[PBE] ZrGe2SiO8 [P3, No. 143]: atomic volume = 19.7 A^3/atom
[PBE] Ge3Si7 [Cm], -2.4% uniaxial strain along [010]: atomic volume = 21.1 A^3/atom
[PBE] ferroelectric orthorhombic zirconia, +2.25% [001] uniaxial strain: atomic volume = 11.7 A^3/atom; vs experiment: unstrained ZrO2 (Pca21): volume = 11.28 Å³/atom (diffraction)
[PET-MAD-S 1.6 (machine-learned potential)] cobalt nickel silicide CoNi3Si8 [R-3m, No. 166], under biaxial strain of -0.5% in the (0001) plane: atomic volume = 12.7 A^3/atom